DFT results

Q: What does TM give for PtSeS (space group Pm, #6) (ordered Pm structure with 46% unlike-atom pairs) (remark: doubtful: it includes the strain energy of another functional's geometry)?
A: The ΔE relative to the P2/m ordered structure (67% unlike pairs) is 5.048 meV atom⁻¹.

Experiment gives C10H8Br2Fe (P21) at ambient pressure a highest zone-centre phonon of 3110 cm⁻¹ (powder, 295 K, FTIR in KBr pellet).
Task: estimate the r²SCAN+D3(BJ) result for C10H8Br2Fe (space group P21, #4) (pressurized to 3 GPa) (remark: without LO-TO splitting).
Answer: highest-frequency Γ mode without LO–TO splitting 3281 cm-1

Task: estimate the DFT (PBEsol) result for LaYO3 (space group R-3, #148) (+1.5% biaxial strain parallel to (11-20)).
Answer: calculated lowest direct band-gap energy E_dir 4.338 eV

Q: What does DFT (r2SCAN) give for CsKInBi (space group R3m, #160) (pressurized to 2 GPa)?
A: The calculated Eg is 0.68 eV.

Task: estimate the hybrid DFT (HSE06) result for Ni3Cd (space group Pmm2, #25) (using the Ni3Ag cell parameters).
Answer: electronic density of states near the Fermi level (within about 0.2 eV) 0.297 states/eV per atom, spin polarisation of the electronic states near the Fermi level -18.80 % and maximum local spin moment 0.913 Bohr magnetons

Task: estimate the DFT (r2SCAN) result for Sr3Zn6Al3SiGe2 (space group C2, #5).
Answer: mean atomic volume 19.9 A^3/atom

Task: estimate the MACE-MPA-0 (machine-learned potential) result for cubic CsCdCl3 (space group Pm-3m, #221).
Answer: bulk modulus 26 GPa

Task: estimate the DFT (r2SCAN) result for CsCl-type TiAu (remark: doubtful).
Answer: total magnetic moment per atom 0.56 μB/atom

Task: estimate the MGGAC result for La2TiN2Se2 (space group I4/mmm, #139).
Answer: harmonic mean of the directional hole effective masses 0.341 m_0

Task: estimate the HSE06+D3 result for beta-KrF2.
Answer: mean atomic volume 21.1 A^3/atom

Task: estimate the DFT (r2SCAN) result for Co2VSi2 (space group I4/mmm, #139).
Answer: VRH Poisson's ratio 0.314, polycrystalline P-wave velocity 7.209 km s⁻¹, shear sound speed (polycrystalline) 3.757 km s⁻¹ and elastic Debye temperature θD 544.9 K

Task: estimate the PBEsol+DMFT result for MnPd4CuGa2 (space group P4/mmm, #123).
Answer: largest persistent d-electron local moment in the paramagnet 3.901 Bohr magnetons and largest instantaneous d-shell magnetic moment 3.998 Bohr magnetons